Calculated properties

Crystal  Space group  Case  Method  Remark  Formation energy from the elements [eV per atom]  lab value
CuSnO2  P4mm, No. 99  -  r2SCAN+D3(BJ)  -  -0.93  -
Al3GaIn2N6  P31m, No. 157  P31m site ordering, fraction of unlike pairs = 33%  PBEsol+D3(BJ)  doubtful: it includes the strain energy of another functional's geometry  -0.78  -
BiSbSe3  C2/m, No. 12  -  PBE+D3(BJ)  -  -0.33  -
scandium aluminate  R-3c, No. 167  -  r²SCAN  -  -3.48  -
sodium bromide  Pm-3m, No. 221  -  PET-MAD-S 1.6 (machine-learned potential)  -  -1.75  NaBr (Fm-3m): formation enthalpy -361 kJ/mol (compiled standard enthalpy)
Bi4NO4I  C2/m  -  DFT-LDA  -  -0.71  -
VO2(B)  C2/m  -  GGA-PBE  -  -2.39  V2O4 (P21/c): formation enthalpy -342 kcal/mol (298 K)
TiZrCa2O6  P4/mmm, No. 123  -  r²SCAN  -  -3.36  -
ordered HfS1.5Se0.5  Imm2, No. 44  -  r²SCAN  doubtful: it includes the strain energy of another functional's geometry  -1.75  -
MnLiAs  P4/nmm, No. 129  -  GGA-PBE  doubtful: it includes the strain energy of another functional's geometry  -0.50  -
TiHfN  Pm, No. 6  -  DFT-LDA  doubtful: it includes the strain energy of another functional's geometry  -1.72  -
GdAsO3  P2_1/c, No. 14  -  PBE+U  -  -2.77  -
In3Sc2YN6  C2, No. 5  -  DFT-LDA  doubtful: it includes the strain energy of another functional's geometry  -1.13  -
Be2CaGe2  P4/nmm, No. 129  -  WC  -  -0.32  -
Sn2GeSeTe2  P-3m1, No. 164  -  PET-OMAD-S (machine-learned potential)  -  -0.28  -
IrRu5  R32, No. 155  -  vdW-DF-C09  -  -0.04  -
VPbS2  P63/mmc  -  r²SCAN  -  -0.88  -
titanium digermanide  Immm, No. 71  -  PET-MAD-S 1.6 (machine-learned potential)  doubtful: it relaxed to a cell whose proportions differ from the given one's by over 8%  -0.20  -
Al3In2P4As  R3m, No. 160  -  PET-MAD-S 1.6 (machine-learned potential)  -  -0.55  -
cubic LAO  -  -  GGA-PBE  -  -3.31  LaAlO3 (perovskite, R-3c): formation enthalpy -1801.6 kJ/mol, or -3.7345 eV/atom (298 K)
ordered Sn0.75Ge0.25Se  -  ultrathin sheet  DFT-LDA  -  0.01  -
TiZr5N6  C2/m, No. 12  -  GGA-PBEsol  -  -1.93  -
ScGe2SbTe5  P3m1, No. 156  -  rev-vdW-DF2  -  -0.41  -
ZnEuP  P6_3/mmc, No. 194  -  PBE+U  -  -0.74  -